AlGa$_2$N$_3$ (space group I-4m2) by LDA -> electron effective mass m* 0.23 m_0
rock salt strontium sulfide (space group Fm-3m), P = 4 GPa by HSE06 -> calculated bandgap 3.25 eV; vs experimental value: SrS (Fm-3m) at ambient pressure: band gap 4.32 eV (an indirect gap, at an unstated temperature)
V (space group Im-3m), -0.5% biaxial strain in the (001) plane by r2SCAN (remark: doubtful) -> room-temperature resistivity 29.4 μΩ·cm; vs experimental value: unstrained V (Im-3m): resistivity 19.9 μΩ cm (293 K)
alpha-germanium telluride, +2% equibiaxial strain in (0001) by LDA -> calculated bandgap 0.62 eV; vs experimental value: unstrained GeTe (R3m): optical gap 0.5 eV
C15 Be$_2$Ta by PBEsol (remark: without LO-TO splitting) -> highest Γ-point phonon frequency 648 1/cm
PdCu (space group Pm-3m), at the lattice parameters of BePd by optB86b-vdW -> mean Fermi speed 4.037 10⁵ m/s, Drude plasma energy ħω_p averaged over directions 6.828 eV, (ρλ)_avg over directions 7.455 10⁻¹⁶ Ω m²
NbKO$_2$ (space group P6$_3$/mmc) by PBE0@PBE -> calculated smallest valence-to-conduction band gap at the same k-point 2.927 eV
AlB2-type niobium diboride (space group P6/mmm) by PBEsol -> atomic volume 9.1 Å³/atom